First-principles data

hexagonal La3MnBi5 (space group #193) by DFT (r2SCAN) => volume per atom 30.3 A^3/atom; vs measured: volume = 29.46 Å³/atom (193 K, diffraction)
monoclinic CrS by DFT (r2SCAN) => volume per atom 16.7 A^3/atom; vs measured: CrS (P63/mmc): volume = 14.81 Å³/atom (diffraction)
hexagonal YCuO3 (space group #185) by DFT (r2SCAN) => volume per atom 12.2 A^3/atom
hexagonal Sr3SnOS4 (space group #194) by DFT (r2SCAN) => volume per atom 24.7 A^3/atom
NiWSiO6 (space group I41/amd) by r2SCAN+U => volume per atom 10.9 A^3/atom
CuPtS2 (space group Pnnm) by r2SCAN+rVV10 => volume per atom 17.4 A^3/atom
InVTe3 (space group P21/m) by r2SCAN+rVV10 => volume per atom 29.9 A^3/atom
Mg3ZrB6O14 (space group Cm) by DFT (r2SCAN) => volume per atom 8.2 A^3/atom
Ac2CoN2 (space group I4/mmm) by DFT (r2SCAN) => volume per atom 19.1 A^3/atom
tetragonal Pb2CuSi2O7Cl (space group #100) by hybrid DFT (HSE06) => volume per atom 14.6 A^3/atom
triclinic W26S53 (space group #1) by r2SCAN+D4 => volume per atom 19.1 A^3/atom
tetragonal Ti7Mn8AlH2 (space group #123) by DFT (r2SCAN) => volume per atom 12.9 A^3/atom